## orthorhombic PtSi in #62
r2SCAN results
highest zone-centre line's slope with pressure: 2.36 cm⁻¹ per GPa
highest zone-centre line's Grüneisen parameter: 1.07
highest Raman-active line's slope with pressure: 2.14 cm⁻¹ per GPa
least Grüneisen parameter of a zone-centre line above 50 cm⁻¹: 0.98
bulk modulus under hydrostatic pressure: 188 GPa
highest vibration at Γ, without the longitudinal shift: 412 cm⁻¹

## Mo$_2$Mn$_3$Ge$_3$ in #193
r2SCAN results
highest zone-centre line's slope with pressure: 4.60 cm⁻¹ per GPa
highest zone-centre line's Grüneisen parameter: 2.14
highest Raman-active line's slope with pressure: 3.56 cm⁻¹ per GPa
least Grüneisen parameter of a zone-centre line above 50 cm⁻¹: 0.48
bulk modulus under hydrostatic pressure: 145 GPa
highest vibration at Γ, without the longitudinal shift: 312 cm⁻¹

## VGe in #62
r2SCAN results
highest zone-centre line's slope with pressure: 4.64 cm⁻¹ per GPa
highest zone-centre line's Grüneisen parameter: 1.78
highest Raman-active line's slope with pressure: 4.64 cm⁻¹ per GPa
least Grüneisen parameter of a zone-centre line above 50 cm⁻¹: 0.82
bulk modulus under hydrostatic pressure: 117 GPa
highest vibration at Γ, without the longitudinal shift: 306 cm⁻¹

## AlN in #216
r2SCAN results
highest zone-centre line's slope with pressure: 4.51 cm⁻¹ per GPa
highest zone-centre line's Grüneisen parameter: 1.43
highest Raman-active line's slope with pressure: 4.51 cm⁻¹ per GPa
least Grüneisen parameter of a zone-centre line above 50 cm⁻¹: 1.43
bulk modulus under hydrostatic pressure: 211 GPa
highest vibration at Γ, without the longitudinal shift: 664 cm⁻¹
experimental value: AlN (F-43m): highest zone-centre phonon = 646 cm⁻¹ (film, infrared spectroscopic ellipsometry)

## Co$_5$Si$_2$B in #140
r2SCAN results
highest zone-centre line's slope with pressure: 3.06 cm⁻¹ per GPa
highest zone-centre line's Grüneisen parameter: 1.39
highest Raman-active line's slope with pressure: 3.06 cm⁻¹ per GPa
least Grüneisen parameter of a zone-centre line above 50 cm⁻¹: 1.36
bulk modulus under hydrostatic pressure: 236 GPa
highest vibration at Γ, without the longitudinal shift: 517 cm⁻¹

## Mg2Hf3Ge3 in P63/mcm
r2SCAN results
highest zone-centre line's slope with pressure: 5.31 cm⁻¹ per GPa
highest zone-centre line's Grüneisen parameter: 1.51
highest Raman-active line's slope with pressure: 4.16 cm⁻¹ per GPa
least Grüneisen parameter of a zone-centre line above 50 cm⁻¹: 1.13
bulk modulus under hydrostatic pressure: 108 GPa
highest vibration at Γ, without the longitudinal shift: 379 cm⁻¹

## TiPt7BeSi in I4mm
r2SCAN results
highest zone-centre line's slope with pressure: 4.09 cm⁻¹ per GPa
highest zone-centre line's Grüneisen parameter: 2.08
highest Raman-active line's slope with pressure: 4.09 cm⁻¹ per GPa
least Grüneisen parameter of a zone-centre line above 50 cm⁻¹: 1.66
bulk modulus under hydrostatic pressure: 234 GPa
highest vibration at Γ, without the longitudinal shift: 458 cm⁻¹

## K$_2$SiS$_4$ in #2
r2SCAN results
highest zone-centre line's slope with pressure: 5.58 cm⁻¹ per GPa
highest zone-centre line's Grüneisen parameter: 0.16
highest Raman-active line's slope with pressure: 5.58 cm⁻¹ per GPa
least Grüneisen parameter of a zone-centre line above 50 cm⁻¹: 0.08
bulk modulus under hydrostatic pressure: 18 GPa
highest vibration at Γ, without the longitudinal shift: 632 cm⁻¹

## Cr$_2$Ti$_2$O$_7$ in #2
r2SCAN+U results
highest zone-centre line's slope with pressure: 3.99 cm⁻¹ per GPa
highest zone-centre line's Grüneisen parameter: 1.01
highest Raman-active line's slope with pressure: 3.99 cm⁻¹ per GPa
least Grüneisen parameter of a zone-centre line above 50 cm⁻¹: -0.03
bulk modulus under hydrostatic pressure: 199 GPa
highest vibration at Γ, without the longitudinal shift: 785 cm⁻¹

## Co3NiSi4 in R3
r2SCAN results
highest zone-centre line's slope with pressure: 3.12 cm⁻¹ per GPa
highest zone-centre line's Grüneisen parameter: 1.71
highest Raman-active line's slope with pressure: 3.12 cm⁻¹ per GPa
least Grüneisen parameter of a zone-centre line above 50 cm⁻¹: 1.33
bulk modulus under hydrostatic pressure: 238 GPa
highest vibration at Γ, without the longitudinal shift: 435 cm⁻¹

## Ni8BeGe3 in Pm
r2SCAN results
highest zone-centre line's slope with pressure: 3.17 cm⁻¹ per GPa
highest zone-centre line's Grüneisen parameter: 1.36
highest Raman-active line's slope with pressure: 3.17 cm⁻¹ per GPa
least Grüneisen parameter of a zone-centre line above 50 cm⁻¹: 1.14
bulk modulus under hydrostatic pressure: 195 GPa
highest vibration at Γ, without the longitudinal shift: 456 cm⁻¹

## ThNi2Si2 in I4/mmm
PBEsol results
highest zone-centre line's slope with pressure: 5.18 cm⁻¹ per GPa
highest zone-centre line's Grüneisen parameter: 2.27
highest Raman-active line's slope with pressure: 5.18 cm⁻¹ per GPa
least Grüneisen parameter of a zone-centre line above 50 cm⁻¹: 1.46
bulk modulus under hydrostatic pressure: 165 GPa
highest vibration at Γ, without the longitudinal shift: 375 cm⁻¹